DFT results

Al5C3N (space group No. 186), +1% uniaxial strain along [11-20]
functional: r2SCAN
remark: without LO-TO splitting
maximum zone-center phonon frequency (no LO-TO splitting): 894 cm⁻¹
expt.: unstrained Al5C3N (P63mc): highest zone-centre phonon 855 cm⁻¹ (powder, Raman backscattering)

TiNiGa (space group P-62m), -1% biaxial strain in the (10-10) plane
functional: PBEsol
volume per atom: 13.3 A^3/atom
expt.: unstrained TiNiGa (P-62m): volume 14.08 Å³/atom (diffraction)

TiNb5N6 (space group No. 155)
functional: SevenNet-l3i5 (machine-learned potential)
single-crystal elastic constant C44: 151.4 GPa
Poisson's ratio (Voigt–Reuss–Hill average): 0.258
longitudinal acoustic velocity (polycrystalline average): 8.274 km s⁻¹
polycrystalline transverse sound velocity: 4.722 km s⁻¹
Debye temperature derived from elastic moduli: 703.7 K

Ba2CdO3 (space group Immm)
functional: HSE06
computed band gap: 1.82 eV

KIF2 (space group No. 194), +3% biaxial strain in the (10-10) plane
functional: WC
volume per atom: 26.5 A^3/atom

RbNa2As (space group No. 225)
functional: r2SCANh
volume per atom: 26.0 A^3/atom

Hf2IrPd (space group No. 225), on the lattice of Hf2MnPd
functional: PET-OMat-S (machine-learned potential)
remark: without LO-TO splitting
maximum zone-center phonon frequency (no LO-TO splitting): 149 cm⁻¹

Heusler HfRu2Sn (space group Fm-3m)
functional: r2SCAN
D_calc: 12.65 g cm⁻³
avg. NN distance rNN: 2.771 Å
a-axis length: 6.400 Å
mean distance d_avg of the 8 nearest atoms from the Hf site: 2.771 Å